Q: What does PBEsol give for rhombohedral AsB₂In₂N₂Sb (R3m) (superlattice with 2/2 periodicity)?
A: The volumetric mass density is 6.204 g cm⁻³, the average nearest-neighbor distance ⟨dNN⟩ is 1.859 angstrom, the a-axis lattice constant is 3.536 angstrom, the c-axis length is 70.61 angstrom, the mean separation ⟨d⟩ between antimony and its 3 closest neighbors is 2.257 angstrom and the mean separation ⟨d⟩ between arsenic and its 3 closest neighbors is 2.175 angstrom.

Q: What does WC give for hexagonal Cu₃Sn (P6₃/mmc)?
A: The cell volume per atom is 14 Å^3/atom.
Experiment gives Cu3Sn (Cmcm) a volume of 14.27 Å³/atom (293 K, diffraction).

Task: estimate the GFN1-xTB (tight binding) result for orthorhombic AlAsGaP (Pmm2) (superlattice with 1/1 periodicity).
Answer: cell volume per atom 22 Å^3/atom

Q: What does r²SCAN give for trigonal MoSSe₂TeV (P3m1) (superlattice with 2/2 periodicity)?
A: The magnetic moment per atom is 0.2 μ_B/atom.